Cu2SiS3 (Cc): theory against experiment

Density: calculated: B3LYP 3.71 g/cm³ | expt.: 3.63 g/cm³ (low-temperature); 3.9 g/cm³ (monoclinic, low-temperature modification, experimental density)
Band gap: calculated: DD-r2SCANH with spin-orbit coupling 2.36 eV; B3LYP 2.61 eV | expt.: 2.56 eV (powder)